DFT-HSE06 predicts that LiBaP<sub>7</sub> (space group P-1) has a calculated bandgap energy of 2.6 eV.
DFT-HSE06 gives CaAgF4 (space group I4/mcm) a calculated bandgap energy of 3.2 eV.
DD-RSH-CAM with spin-orbit coupling gives CsSrTeCl (space group P4/nmm) a calculated bandgap energy of 3.5 eV.
DFT-HSE06 predicts that RbSiF<sub>5</sub> (space group I-4) has a calculated bandgap energy of 8.7 eV.
DD-r2SCANH with spin-orbit coupling predicts that perovskite LuGaO<sub>3</sub> (space group Pnma) has a calculated bandgap energy of 6.8 eV.
HSEsol gives Mg<sub>2</sub>CdZn<sub>2</sub>Te<sub>5</sub> (space group I-4m2) a calculated bandgap energy of 2.3 eV.
DFT-r2SCAN gives YbAg (space group Pnma) a calculated bandgap energy of 0.0 eV.
DFT-HSE06 gives Li<sub>2</sub>CO<sub>3</sub> (lithium carbonate) (space group C2) a calculated bandgap energy of 6.7 eV. In experiments on Li2CO3 (C2/c), the optical gap is 7.5 eV (roughly, between 7.1 and 7.6 eV by the onset's assumed shape, at 295 K, by reflection electron energy loss spectroscopy).
DD-RSH-CAM with spin-orbit coupling gives BiAu<sub>3</sub>I<sub>6</sub> (space group P312) a calculated bandgap energy of 2.2 eV.
GW (G₀W₀@HSE06) predicts that Cs<sub>5</sub>H<sub>23</sub> (space group P3) (start: HSE06) has a calculated bandgap energy of 5.5 eV.
HSEsol predicts that PdPS (palladium phosphide sulfide) (space group C2/c) has a calculated bandgap energy of 2.0 eV. Measurements on PdPS (Pbcn) find a band gap of 1.45 eV.
DFT-HSE06 gives Al4CO4 (space group I-4) a calculated bandgap energy of 4.5 eV.